Computed values

Task: estimate the GGA-PBEsol result for a 2D form of PbS (remark: doubtful).
Answer: EA 4.60 eV

Q: What does GW (G0W0@PBE) give for MoSeTe in P-6m2 (+1% biaxial strain in the (0001) plane)?
A: The calculated electronic band gap is 0.86 eV.

Q: What does GGA-PBEsol give for BaSi2 in P-3m1 (at the lattice parameters of CaSi2)?
A: The electronic DOS in a window of about ±0.2 eV centered on the Fermi energy is 0.351 states/eV per atom.

Q: What does GGA-PBE give for In2GaPSb2 in P3m1 (at the lattice parameters of In2GaAsSb2)?
A: The stiffness matrix element C44 is 21.79 GPa, the Poisson's ratio ν_H in the Hill approximation is 0.240, the polycrystalline longitudinal elastic wave velocity v_l is 3.716 km/s, the transverse wave speed c_T in a polycrystalline solid is 2.174 km/s and the elastic-constant Debye temperature T_D is 225.9 K.

Task: estimate the non-SCC DFTB (tight binding) result for SiO2 in Cc (under uniaxial strain of -2.4% in the [010] direction).
Answer: volume per atom 13.9 Å^3/atom
Experimentally, unstrained SiO2 (Cc) has a volume of 14.74 Å³/atom (diffraction).

Task: estimate the GGA-PBE result for PtNi4 in R-3m ((0001)-plane biaxial strain: -1%).
Answer: a 2.588 Å, c lattice constant 31.05 Å, ρ 11.89 g/cm^3, mean nearest-neighbour distance 2.493 Å, min. Pt–1NN distance 2.587 Å and longest Pt bond length in the first coordination shell 2.674 Å

Q: What does r²SCAN give for ZrGe2O6 in C222?
A: The calculated min. direct gap is 4.900 eV.

Q: What does GGA-PBEsol give for rutile TaO2 in P42/mnm (at 3 GPa)?
A: The volume per atom is 11.6 Å^3/atom.
Measurements on TaO2 (I41/a) at ambient pressure find a volume of 11.31 Å³/atom (diffraction).

Task: estimate the PBE+D3(BJ) result for t-Se (at 6 GPa).
Answer: a 3.765 Å, c lattice constant 5.160 Å, ρ 6.210 g/cm^3, mean nearest-neighbour distance 2.471 Å, min. Se–1NN distance 2.471 Å and longest Se bond length in the first coordination shell 2.471 Å
In the lab, Se (hexagonal, P3121) at ambient pressure shows a = 4.36 Å (298 K). In the lab, Se (α, blue, hexagonal, P3121) at ambient pressure shows a density of 4.79 g/cm³ (293 K).

Q: What does r2SCAN+rVV10 give for ZrMo5N6 in C2/m (on the lattice of ZrTi5N6)?
A: The calculated electronic band gap is 0.00 eV.

Task: estimate the GGA-PBEsol result for Pt in Fm-3m.
Answer: electronic DOS in a window of about ±0.2 eV centered on the Fermi energy 1.786 states/eV per atom, mean Fermi speed 4.307 10⁵ m/s, shear modulus (VRH average) 68.08 GPa, Hill-averaged Young's modulus 189.4 GPa, stiffness matrix element C11 360.8 GPa and stiffness matrix element C12 255.3 GPa
In the lab, it shows a shear modulus of 60.9 GPa (annealed), a Young's modulus of 170 GPa (fcc, 293 K), a C11 of 347 GPa (cubic, single crystal, 298 K) and a C12 of 250.7 GPa (cubic, single crystal).

Task: estimate the r²SCAN result for gamma-Ni.
Answer: electronic DOS in a window of about ±0.2 eV centered on the Fermi energy 1.379 states/eV per atom, mean Fermi speed 3.325 10⁵ m/s, spin polarization near E_F -79.63 % and largest single-site spin moment (m_max) 0.748 Bohr magnetons
Measurements on it find an ordered moment of 0.6 μB (fcc, for Ni, 0 K, neutron diffraction).

Task: estimate the GGA-PBE result for TiCo3Al2 in P-3m1.
Answer: total magnetic moment per atom 0.16 Bohr magnetons per atom

Q: What does r2SCAN+SOC give for IrRhAl6 in P-6m2 (at the lattice parameters of IrRhCu6)?
A: The electronic DOS in a window of about ±0.2 eV centered on the Fermi energy is 0.230 states/eV per atom.

Task: estimate the GGA-PBE result for Ba3HfZr2O9 in Cmmm ((001)-plane biaxial strain: -0.5%).
Answer: volume per atom 15.0 Å^3/atom

Q: What does GGA-PBEsol give for TiAl2 in Cmmm ((001)-plane biaxial strain: +0.75%)?
A: The electronic DOS in a window of about ±0.2 eV centered on the Fermi energy is 0.449 states/eV per atom, the E(ε) − E(0) is 1.135 meV per atom and the mean in-plane stress σ_∥ (positive = tensile) is 1.651 GPa.